{"compound": "sodium", "space_group": "Im-3m, cubic", "system": "ε_biax = +1% in the (110) plane", "method": "PBEsol", "density of states N(E) averaged over approximately EF ± 0.2 eV [states/eV per atom]": 0.459, "average vF [10⁵ m/s]": 10.69, "polarization-averaged intraband plasma energy [eV]": 6.000, "orientation-averaged ρλ product [10⁻¹⁶ Ω m²]": 14.08, "strain energy Es [meV/atom]": 0.090, "mean in-plane stress σ∥ (positive = tensile) [GPa]": 0.088, "experimental value": "unstrained Na (Im-3m): plasma energy 5.91 eV (from optical plasma edge, core polarisation neglected)"}
{"compound": "rock-salt zirconium nitride", "space_group": "Fm-3m, cubic", "system": "+0.5% strain applied along the [110] axis", "method": "r2SCAN", "volume [A^3/atom]": 12.1, "experimental value": "unstrained ZrN (Fm-3m): volume 11.99 Å³/atom (diffraction)"}
{"compound": "AgS2Sc", "space_group": "P3m1, trigonal", "method": "SCAN", "remark": "doubtful: it includes the strain energy of another functional's geometry", "heat of formation [eV atom⁻¹]": -1.46}
{"compound": "lithium azide", "space_group": "R-3m, rhombohedral", "method": "SevenNet-l3i5+D3(BJ) (machine-learned potential)", "lowest zone-centre optic mode frequency (negative when imaginary) [cm⁻¹]": 130.3}